Simulation summary

LiAgF$_{2}$ (space group Pmn2$_{1}$, no. 31) by PBEsol -> electron band mass 0.72 m₀
GaN (gallium(III) nitride) (space group P6$_{3}$/mmc, no. 194) by LDA -> electron band mass 0.19 m₀ [expt.: GaN (P63mc): electron mass 0.22 m_e (300 K, experimental literature value)]
GeHf5N8 (space group I-4), -1.5% biaxial strain in the (001) plane by PBE -> electron band mass 0.66 m₀
Ca$_{3}$AsSb (space group Pmm2, no. 25), ε$_{biax}$ = +2% in the (001) plane by PBE (remark: doubtful) -> electron band mass 0.30 m₀